Formula  Symmetry  Case  Method  Remark  Result  experiment
Zr2TiSnS8  P2/m  -  rev-vdW-DF2  -  calculated HOMO-LUMO energy gap ΔEHL 0.000 eV  -
NbZr4C5  #139  -  PET-OMat-S (machine-learned potential)  -  incompressibility 227 GPa  -
β-CuCNS  #186  Ga on the Cu site (GaCu), substitution level 1/8  optPBE-vdW  -  calculated maximum bandgap in the neighbourhood of the Fermi energy 1.928 eV; calculated HOMO-LUMO energy gap ΔEHL 1.928 eV  undoped CuCNS (P63mc): band gap 3.6 eV
Co2Pt5Ni3  C2/m  (100) surface, 4.1 Å film  DFT-PBEsol  -  work function φ 5.0 eV  -
Zr5Te6  #164  Hf on the Zr site (HfZr) (site 4 of 4), substitution level 1/15  DFT (r2SCAN)  -  ΔE_sub 0.5 eV  -
Al6Cu2AgNi  #156  Au on the Ni site (AuNi), substitution level 1/4  DFT (r2SCAN)  -  density of states within about 0.4 eV of the Fermi energy 0.256 states/eV per atom  -
Au2W5Ta  #115  -  hybrid DFT (HSE06)  doubtful: it includes the strain energy of another functional's geometry  mixing enthalpy with respect to Pm-3n W3Au and Pm-3n Ta3Au 4.243 meV atom⁻¹  -
SrP3  #12  -  OFR2  -  reflectivity R(λ = 589 nm) 36.15 %; index of refraction at 589 nm 3.861; Im(ñ) at 589 nm 0.747; index of refraction at 193 nm 1.751; Im(ñ) at 193 nm 2.396  -
Nb2WSi2  P4/mbm  (100) surface, 9.8 Å film  r²SCAN+SOC  -  work function φ 4.4 eV  -
SnPdSe4  #12  -  DFT (r2SCAN)  doubtful: it includes the strain energy of another functional's geometry  formation energy from the elements -0.4 eV per atom  -
AlFeCo2  #225  Cu on the Fe site (CuFe), Cu doping level: 12.5%  hybrid DFT (HSE06)  -  density of states within about 0.4 eV of the Fermi energy 0.231 states/eV per atom; spin polarization around the Fermi energy 12.17 %; total spin moment ms of the cell 39 μ_B; maximum local spin moment 3.171 μ_B  -
CuIr2O6(1 0 0) surface  #136  4.5 Å thick film  SOGGA  doubtful: it includes the strain energy of another functional's geometry  surface energy σ 1.6 J m-2  -
In4CuPt2(11-20) surface  #166  8.6 Å thick film  r²SCAN+SOC  doubtful: it includes the strain energy of another functional's geometry  surface energy σ 0.9 J m-2  -
CuInS2  Pnma  (110) surface, 9.2 Å film  DFT-PBEsol  -  ionisation energy 5.6 eV  CuInS2 (I-42d): ionisation energy 5.05 eV
CuCo4Sc5(1 0 1) surface  #123  12.0 Å thick film  DFT (r2SCAN)  -  work function φ 3.5 eV  -
Cr2Pd3Pt3  Fmmm  -  MACE-MPA-0 (machine-learned potential)  -  formation energy from the elements -0.2 eV per atom  -